[PBEsol] B2 TiZn: V/N = 14.9 Å^3/atom
[PBEsol] CuAl2-type FeSn₂, spins alternating (110) planes: magnetic moment = 0.00 μB per atom
[LAK] N3 Nb2 Ta1 (P6̄m2), at 4 GPa: DOS within ~0.2 eV of EF = 0.049 states/eV per atom
[r2SCAN] S4 Sn1 V1, ultrathin sheet, +2% biaxial strain in its plane: DOS within ~0.2 eV of EF = 0.332 states/eV per atom, spin polarisation near the Fermi level = 81.51 %, largest local spin magnetic moment μ_spin = 0.986 μB
[PBE] Ta₃AlC₂ MAX phase, +1.5% uniaxial strain along [0001]: calculated band gap Eg = 0.00 eV
[PBE] ZnAl2S2Se2 (Cmm2) (remark: without LO-TO splitting): highest optical phonon frequency at Γ = 432 1/cm
[PBEsol] Ga1 In5 N6 (Amm2): DOS within ~0.4 eV of EF = 0.169 states/eV per atom
[PBE] In1 O6 Sc3 (Cm): electron effective mass m* = 0.60 mₑ
[PBE+U] Co2 O5 S1 (C2): cell length a = 9.675 Å, lattice parameter b = 6.382 Å, unit-cell parameter c = 7.789 Å, lattice parameter β (conventional cell) = 120.5 °
[LDA] ScIn3O6 (R3): electron effective mass m* = 0.28 mₑ
[PET-OMat-S (machine-learned potential)] ordered In₀.₄Al₀.₆P (R3m): G_VRH = 38.79 GPa, Hill-averaged Young's modulus = 98.64 GPa, polycrystalline Poisson's ratio ν (Hill average) = 0.272, Vickers hardness (empirical model) = 5.857 GPa, speed of sound (longitudinal, polycrystalline) = 6.061 km s⁻¹, polycrystalline transverse sound velocity = 3.394 km s⁻¹
[PBEsol] La2 Ni1 O10 Ti3 (I4̄m2), +3% biaxial strain in the (110) plane, other dimensions held: DOS within ~0.4 eV of EF = 0.222 states/eV per atom, strain energy Es = 20.59 meV atom⁻¹, average of the two in-plane principal stresses (tension taken as positive) = 9.340 GPa
[PBEsol] C1 Ge1 Pb2 (Pmn2₁): DOS within ~0.2 eV of EF = 0.153 states/eV per atom
[PBE] Ga1 K3 Se3 (P2₁/c), -4.5% biaxial strain in the (010) plane: V/N = 31.9 Å^3/atom
[SevenNet-l3i5 (machine-learned potential)] ordered ScGa₀.₅Al₀.₅O₃ (P6̄m2), -2% biaxial strain in the (0001) plane: V/N = 10.7 Å^3/atom
[SCAN] As1 Nb1 (Fm3̄m): V/N = 18.1 Å^3/atom [experimental value: As1 Nb1 (I41md): volume = 17.39 Å³/atom (diffraction)]
[PBEsol] Mg3Ag2P2S (P4/mmm): DOS within ~0.2 eV of EF = 0.375 states/eV per atom
[PBE+U] B6 Gd2 Rh8 Sr1 (Fmmm): E_f = -0.64 eV/atom
[PET-MAD-S 1.6 (machine-learned potential)] Si3Ge2Sn (P3m1), +2.25% uniaxial strain along [1-100], other dimensions held: strain energy Es = 4.341 meV atom⁻¹, uniaxial normal stress (compression negative) = 2.677 GPa
[PET-OMAD-S (machine-learned potential)] ordered Sc₀.₆Al₀.₄N (I4/mmm): E_f = -1.67 eV/atom
[r2SCAN] Ba2PbTiO6 (Pmm2), -2.4% uniaxial strain along [100]: cell length a = 4.054 Å, lattice parameter b = 8.273 Å, unit-cell parameter c = 4.273 Å, density ρ = 7.251 g/cc, mean NN distance = 2.141 Å, minimum first-shell coordination distance d_min of Pb = 2.028 Å
[MACE-MPA-0 (machine-learned potential)] Co4 Ti1 W1 (F4̄3m), +0.75% biaxial strain in the (111) plane: V/N = 12.3 Å^3/atom
[optB88-vdW] NbReS2Se2 (P-6m2), -1.5% biaxial strain in the (0001) plane: V/N = 20.1 Å^3/atom
[PBE] Au1 Ga2 Zn2 (Ccc2), -1.5% biaxial strain in the (010) plane, other dimensions held: strain energy Es = 4.739 meV atom⁻¹
[PBEsol] Si5 Sn7 (P3m1), +1.2% uniaxial strain along [11-20]: strain energy Es = 0.713 meV atom⁻¹, uniaxial normal stress (compression negative) = 0.667 GPa
[LDA] ordered HgS₀.₅Se₀.₅ (Amm2), at 1 GPa: DOS within ~0.2 eV of EF = 0.419 states/eV per atom, mean carrier speed at the Fermi energy = 5.525 10⁵ m/s
[PBEsol] Ag1 Al1 Li4 Pd2 (R3̄m): E_f = -0.33 eV/atom
[PET-OMat-S (machine-learned potential)] high quartz (SiO₂), +4.5% biaxial strain in the (0001) plane: lowest q = 0 optical phonon frequency ν_opt (minus sign if imaginary) = -31.42 1/cm
[PBE+U] Ge2 Mn1 Na1 O6 (C2/c): V/N = 12.2 Å^3/atom
[SevenNet-l3i5 (machine-learned potential)] Ni1 Pd1 Si2 (Pmc2₁): E_f = -0.53 eV/atom
[PBEsol] WMoO6 (P4/mmm), at 2.5 GPa: volume strain εV = -1.034 %
[SevenNet-0 (machine-learned potential)] Cd1 Ce1 Cu1 O4 (I4mm), +1% uniaxial strain along [110]: V/N = 12.9 Å^3/atom